Calculated properties

With HSE06 hybrid DFT, we obtain for RhCu2GeSe4 (I-42m, tetragonal) a net magnetic moment μ of 0.00 μB/atom. Calculations on rhombohedral graphite (C) (R-3m, rhombohedral) with r²SCAN+D4 yield a V/N of 8.8 Å^3/atom. Measurements on it find a volume of 8.74 Å³/atom (diffraction). Calculations on Al4AuCu3O8 (R-3m, rhombohedral) with r2SCAN meta-GGA yield a high-frequency dielectric constant ε∞ (r2SCAN) of 5.82. Calculations on Mo2IrO6 (P42/mnm, tetragonal) with r2SCAN meta-GGA yield a ΔE vs. competing phases of 140 meV per atom and an electronic density of states at the Fermi level N(EF) of 0.22 per eV per atom. With r2SCAN meta-GGA, we obtain for NbTlO4 (P2/c, monoclinic) a calculated density of 7.80 g cm⁻³, a ΔE vs. competing phases of -28 meV per atom and an atomization energy per atom of 5.35 eV per atom. Calculations on Nb9Ta3Al2Sc9CoO48 (P1, triclinic) with r2SCAN meta-GGA yield a V/N of 11.3 Å^3/atom. Calculations on a (031) slab of Ga2Pt3GeSi3 (Pmmn, orthorhombic) with r2SCAN meta-GGA yield an E_surf of 0.96 J/m². With HSE06 hybrid DFT, we obtain for BeCd2MgS4 (C2221, orthorhombic) a theoretical smallest valence-to-conduction band separation at the same k-point of 3.34 eV, a theoretical energy gap including spin-orbit interaction of 3.33 eV, a calculated density of 3.58 g cm⁻³ and a ΔE vs. competing phases of 68 meV per atom. Calculations on a (0001) slab of NbCrCoNiO6 (R-3, rhombohedral) with the study of adsorption in HSE06+D4 (starting from r²SCAN+rVV10's structures) yield a CO adsorption energy (HSE06+D4) of -0.56 eV. Calculations on VSr3O5 (P4212, tetragonal) with r2SCAN meta-GGA yield a formation enthalpy of -2.99 eV per atom. With r2SCAN meta-GGA, we obtain for Ir3Ni2B3 (Imm2, orthorhombic) a shear modulus μ of 98 GPa and an E of 266 GPa. Calculations on the (110) surface of Ag8PbMg16HgGa6S32 (P-42m) with r2SCAN meta-GGA (remark: may be polar) yield an E_surf of 0.55 J/m². Calculations on AlAs (P63, hexagonal) with HSE06 hybrid DFT yield a theoretical VBM–CBM gap of 2.43 eV. In experiments on AlAs (F-43m), the band gap is 2.16 eV. Calculations on Sc2ZrRu2Ag2 (I4/mmm) with r2SCAN meta-GGA yield a net magnetic moment μ of 0.00 μB/atom. With an optimally tuned hybrid with spin-orbit coupling, we obtain for Cu2Lu3LiS6 (P31m, trigonal) a theoretical VBM–CBM gap of 3.28 eV. With r2SCAN meta-GGA, we obtain for Pt3Fe5 (P4/mmm, tetragonal) a net magnetic moment μ of 1.88 μB/atom. Calculations on Ru2Ta (Pnma, orthorhombic) (slab: large) with RPBE yield a RPBE adsorption energy of H of -0.66 eV. Calculations on MgSO4 (R-3c, rhombohedral) with DD-RSH-CAM yield a theoretical VBM–CBM gap of 10.67 eV. With r2SCAN meta-GGA, we obtain for the (310) surface of Hf3Ni3Sb4 (I-43d) (no spin) (remark: may be polar) an E_surf of 1.42 J/m². With r²SCAN+rVV10, we obtain for AgCsBr2 (Cmcm, orthorhombic) a formation enthalpy of -1.25 eV per atom. Calculations on IrZnAl2 (Fm-3m) with r²SCAN+rVV10 yield a calculated density of 9.38 g cm⁻³, a ΔE vs. competing phases of 180 meV per atom, an atomization energy per atom of 4.65 eV per atom and an electronic density of states at the Fermi level N(EF) of 0.26 per eV per atom. Calculations on garnet-type Sc2Ca3Ge3O12 with r²SCAN+U, scaled to measurement yield a r²SCAN+U emission energy Eem of Mn²⁺ of 2.20 eV. Calculations on Ga3Zr6Si (Amm2, orthorhombic) with r2SCAN meta-GGA yield a shear modulus μ of 80 GPa and an E of 196 GPa. Calculations on Al3In5Te12 (P1, triclinic) with r²SCAN+rVV10 yield a B0 of 26 GPa.